| compound | symmetry | system | theory | remark | result | experimental value |
|---|---|---|---|---|---|---|
| (001)-oriented titanium monoselenide surface | Pnma, #62 | 9.3 Å thick layer | DFT-PBEsol | - | average nearest-neighbour interatomic distance 2.496 Å; slab thickness between the outermost nuclei 8.240 Å; separation of the closest pair of atoms 2.447 Å | - |
| 2H-germanium | - | substitutional In impurity, 1 of 36 replaced | DFT-PBEsol | - | energy of substitution 0.60 eV | - |
| CdI2-type hafnium diselenide | - | two-dimensional (2D) nanosheet, number of layers: 1 | MACE-MPA-0+D3(BJ) (machine-learned potential) | - | ΔHf -1.27 eV/atom | - |
| (001)-oriented γ-TaNO surface | - | 12.8 Å thick layer | HSE06@PBE | - | E_vac − E_CBM 3.89 eV | - |
| Al2PAs | P-4m2, #115 | O replacing P, 1 of 8 replaced | SevenNet-l3i5 (machine-learned potential) | - | energy of substitution -1.28 eV | - |
| ZrHfPb2O6 | Pmm2, #25 | - | DFT-PBEsol | - | atomic volume 14.3 Å^3/atom | - |
| Sn2GeSi | - | (010) surface slab, slab thickness of about 8 Å, indexed in the ordered cell, Ge atoms nearest the surface replaced with As | DFT-PBEsol | - | average nearest-neighbour interatomic distance 2.590 Å; thickness excluding van der Waals radii 5.996 Å; dNN between a substituted site and the rest of the film 2.396 Å | - |
| (0001)-oriented Sn3Sc surface | P63/mmc, #194 | 8.4 Å thick layer | DFT (LDA) | doubtful | D(E) averaged from about 0.2 eV below to about 0.2 eV above EF 0.677 states/eV per atom | - |
| Bi3Te2Se | P3m1, #156 | neutral Se antisite on the Te site (site 4 of 4), 36-atom supercell, referenced to the pure elements | DFT (LDA) | doubtful: it includes the strain energy of another functional's geometry | ΔEf -0.28 eV | - |
| CuInO2 | P3m1 | - | DFT-PBEsol | - | cell length a 3.429 Å; cell length c 5.350 Å; ρ_calc 6.411 g/cm³; average nearest-neighbour interatomic distance 2.060 Å; separation of the closest pair of atoms 2.002 Å | - |
| BiLa4Sb3 | Pm-3m, #221 | Sn replacing Bi, 1 of 4 replaced | DFT-PBE | - | energy of substitution 1.09 eV | - |
| (110)-oriented SnHfS4 surface | Imma, #74 | 10.3 Å thick layer | DFT (LDA) | - | E_vac − E_CBM 5.35 eV | - |
| (111)-oriented fcc ruthenium surface | - | 13.0 Å thick layer | DFT-PBEsol | - | average nearest-neighbour interatomic distance 2.611 Å; slab thickness between the outermost nuclei 10.71 Å; separation of the closest pair of atoms 2.585 Å | - |
| NiO8Cl2 | R-3, #148 | two-dimensional (2D) nanosheet, 2L | LDA+U | - | E_vac − E_CBM 5.45 eV | - |
| lithium borocarbide | P63/mmc, #194 | - | DFT-PBE | doubtful | cell length c 7.077 Å | a = 2.75, c = 7.054 Å (Rietveld refinement of powder diffraction) |
| (110)-oriented B3 zinc oxide surface | - | 9.8 Å thick layer | Tersoff (force field) | - | γ_surf 0.65 J/m^2 | - |
| monoclinic TiNi | - | at a (010) biaxial strain of -1.5% | DFT-r2SCAN | - | D(E) averaged from about 0.4 eV below to about 0.4 eV above EF 0.725 states/eV per atom | - |
| Ta4LiNaK2O12 | Amm2, #38 | - | DFT-PBE | doubtful: it includes the strain energy of another functional's geometry | mixing energy relative to KLiTa2O6 and KNaTa2O6 in the Pmm2 structure 1.341 meV per atom | - |
| Ca3BN3 | P4/mmm, #123 | neutral missing Ca atom (6-fold site), simulation box of 28 atoms | DFT-r2SCAN | - | maximum atom-resolved spin moment 0.354 μ_B | - |
| Ga2InAl3P2Sb4 | C2, #5 | - | PBE0 | - | calculated bandgap 1.64 eV | - |
| Ga4Sb3As | P-43m, #215 | - | WC | - | atomic volume 27.2 Å^3/atom | - |
| Pt2SSe3 | P3m1, #156 | Cl replacing S, 1 of 4 replaced | r2SCAN+rVV10 | - | D(E) averaged from about 0.4 eV below to about 0.4 eV above EF 0.262 states/eV per atom | - |
| L12 Ni3Fe | Pm-3m | (111) surface, 4.0 Å film | DFT-PBEsol | - | D(E) averaged from about 0.2 eV below to about 0.2 eV above EF 1.125 states/eV per atom; spin polarization ratio near the Fermi energy -73.06 %; maximum atom-resolved spin moment 2.823 μ_B | - |
| (10-10)-oriented hcp aluminum surface | - | 9.8 Å thick layer | MS2 | - | D(E) averaged from about 0.4 eV below to about 0.4 eV above EF 0.453 states/eV per atom | - |